RbCaYTe3 (Cmcm) by PBE → enthalpy of formation -1.32 eV/atom
intermetallic CrMo (Cmmm), m/n superlattice, m = 3, n = 3 by PBEsol → near-Fermi-level density of states (DOS, window half-width ≈ 0.4 eV) 0.811 states/eV per atom, ħω_p (directional average) 6.806 eV, direction-averaged ρλ 6.745 10⁻¹⁶ Ω m²
HfSeTe, isolated sheet by PBE+D3(BJ) → work function Φ 4.76 eV
Co (Fm-3m) by AM05 → magnetic moment 1.69 μB/atom [observed: net moment 1.75 μB/atom (extrapolated to 0 K, by extrapolation from cubic alloys)]